Simulation summary

Nb2 O7 Sn2 [I4_1, #80] was studied in hybrid DFT (HSE06), where its theoretical energy band gap equals 1.90 eV. Experiment gives Nb2 O7 Sn2 (pyrochlore, Fd-3m) a band gap of 2.4 eV.
Within hybrid DFT (HSE06), Ca2AlVO6 [C2/m] is found to have a theoretical energy band gap of 2.80 eV.
Within an optimally tuned hybrid with spin-orbit coupling, SbB5As4O20 [I-4] is found to have a theoretical energy band gap of 7.41 eV.
NaInTi2O6 [Pmn21] was studied in DFT (r2SCAN), where its theoretical energy band gap equals 2.93 eV.
As11 P3 Sr3 [P1, #1] was studied in hybrid DFT (HSE06), where its theoretical energy band gap equals 1.55 eV.
Sc2Cr3O12 [R-3] was studied in DFT (r2SCAN), where its theoretical energy band gap equals 2.57 eV.
Within r2SCAN+rVV10, Cs1 Pd5 Te2 Tl1 [P4/mmm, #123] is found to have a theoretical energy band gap of 0.00 eV.
B2 Ir3 Sm1 [P6/mmm, #191] was studied in DFT (r2SCAN) (remark: 4f levels left out), where its theoretical energy band gap equals 0.00 eV.
Cd1 P2 S6 Zn1 [R3, #146] was studied in hybrid DFT (HSE06), where its theoretical energy band gap equals 3.12 eV.
O4 Rb3 Ta1 [Pnma, #62] was studied in DFT (r2SCAN), where its theoretical energy band gap equals 4.21 eV.
Within hybrid DFT (HSE06), LiNbO3-type MgSiO3 is found to have a theoretical energy band gap of 7.50 eV. In experiments on MgSiO3 (enstatite, Pbca), the band gap is 8.8 eV (300 K, normal-incidence specular reflectance).
S2 Tl1 Y1 [R-3m, #166] was studied in hybrid DFT (HSE06), where its theoretical energy band gap equals 2.07 eV.
Within hybrid DFT (HSE06), H3 Li1 N4 W2 [Pm, #6] is found to have a theoretical energy band gap of 1.86 eV.
strontianite (SrCO3) [Pnma] was studied in hybrid DFT (HSE06), where its theoretical energy band gap equals 6.45 eV.
O4 Sb1 V1 [P2_1/m, #11] was studied in hybrid DFT (HSE06), where its theoretical energy band gap equals 3.12 eV.
Within hybrid DFT (HSE06), TlBiGe2Se6 [P1] is found to have a theoretical energy band gap of 2.01 eV.
Nowotny–Juza LiZnAs was studied in DFT (r2SCAN), where its theoretical energy band gap equals 1.22 eV. Measurements on LiZnAs (F-43m) find a band gap of 1.5 eV (direct).
Within r2SCAN+rVV10, Na1 S2 Sn1 [R-3m, #166] is found to have a theoretical energy band gap of 0.00 eV.
Ge2 I5 Tl1 [I4/mcm, #140] was studied in DFT (r2SCAN), where its theoretical energy band gap equals 1.31 eV.
Ac2 Cl2 Ge1 [P-3m1, #164] was studied in hybrid DFT (HSE06), where its theoretical energy band gap equals 1.04 eV.
Within hybrid DFT (HSE06), Cd1 O6 Si1 Te1 [P312, #149] is found to have a theoretical energy band gap of 4.43 eV.
BaTe3 [P-421m] was studied in hybrid DFT (HSE06), where its theoretical energy band gap equals 1.50 eV.
Cl1 H3 K4 [Pm-3m, #221] was studied in hybrid DFT (HSE06), where its theoretical energy band gap equals 4.39 eV.
F6 Li2 Po1 [P-31m, #162] was studied in hybrid DFT (HSE06), where its theoretical energy band gap equals 6.43 eV.
Cr2 Cu1 O4 [I4_1/amd, #141] was studied in hybrid DFT (HSE06), where its theoretical energy band gap equals 2.23 eV.
Within DFT (r2SCAN), Li1 Mg1 Sn4 [I4/mcm, #140] is found to have a theoretical energy band gap of 0.00 eV.
Within DD-r2SCANH, Mg1 Na2 S4 Si1 [C2, #5] is found to have a theoretical energy band gap of 5.69 eV.
Br1 In1 [Cmcm, #63] was studied in DD-r2SCANH with spin-orbit coupling, where its theoretical energy band gap equals 1.52 eV. Experiment gives it a band gap of 2.13 eV (single crystal, 2 K, wavelength-modulated absorption).
Within hybrid DFT (HSE06), BeSO4 [I-4] is found to have a theoretical energy band gap of 9.23 eV.
Within hybrid DFT (HSE06), As12 Re1 Sn2 Tc5 [P-42m, #111] is found to have a theoretical energy band gap of 0.91 eV.
Bi1 Br6 Sc1 [R3, #146] was studied in hybrid DFT (HSE06), where its theoretical energy band gap equals 4.23 eV.
Within hybrid DFT (HSE06), RbCaH2F [P4/mmm] is found to have a theoretical energy band gap of 4.23 eV.